{"compound": "intermetallic Mo6Al7", "space_group": "R-3m, #166", "system": "-2% axial strain in the [0001] direction", "method": "HSE06", "electronic density of states near the Fermi level (within about 0.4 eV) [states/eV per atom]": 0.423}
{"compound": "ordered YCo2Si0.5Ge0.5", "space_group": "Amm2, #38", "system": "in the ferromagnetic phase", "method": "GGA-PBEsol", "electronic density of states near the Fermi level (within about 0.4 eV) [states/eV per atom]": 0.739, "near-EF spin polarization [%]": -8.73, "highest spin magnetic moment among all atomic sites [Bohr magnetons]": 0.286}
{"compound": "palladium cobalt nickel antimonide (Pd2CoNiSb8)", "space_group": "P-1, #2", "system": "+0.75% isotropic strain within the (001) plane", "method": "GGA-PBEsol", "electronic density of states near the Fermi level (within about 0.4 eV) [states/eV per atom]": 0.473, "ΔE vs. the undeformed cell [meV/atom]": 1.547, "average in-plane stress (σxx + σyy)/2 (tensile > 0) [GPa]": 1.398}
{"compound": "Ti2Mo2SSe7", "space_group": "P3m1", "method": "GFN1-xTB (tight binding)", "remark": "doubtful: it relaxed to a cell whose proportions differ from the given one's by over 8%", "electronic density of states near the Fermi level (within about 0.4 eV) [states/eV per atom]": 0.619}
{"compound": "ordered AgAl0.75Ga0.25Te2", "space_group": "Cm, #8", "system": "-3% axial strain in the [001] direction", "method": "AM05", "electronic density of states near the Fermi level (within about 0.4 eV) [states/eV per atom]": 0.098}
{"compound": "L10 PdFe", "system": "all spins aligned parallel", "method": "SCAN+rVV10", "electronic density of states near the Fermi level (within about 0.4 eV) [states/eV per atom]": 0.621, "near-EF spin polarization [%]": -61.70, "highest spin magnetic moment among all atomic sites [Bohr magnetons]": 3.208, "expt.": "PdFe (P4/mmm): ordered moment = 3.01 μB (for Fe, extrapolated from room temperature to 0 K, by neutron diffraction)"}
{"compound": "vanadium selenide (V2Se3)", "space_group": "P-31c, #163", "system": "in the Cr2Se3 lattice", "method": "GGA-PBEsol", "electronic density of states near the Fermi level (within about 0.4 eV) [states/eV per atom]": 0.973, "near-EF spin polarization [%]": 62.80, "highest spin magnetic moment among all atomic sites [Bohr magnetons]": 1.753}
{"compound": "hafnium molybdenum tungsten oxide (HfMoW2O10)", "space_group": "Cm, #8", "method": "r²SCAN", "electronic density of states near the Fermi level (within about 0.4 eV) [states/eV per atom]": 0.164, "near-EF spin polarization [%]": 11.78, "highest spin magnetic moment among all atomic sites [Bohr magnetons]": 0.881}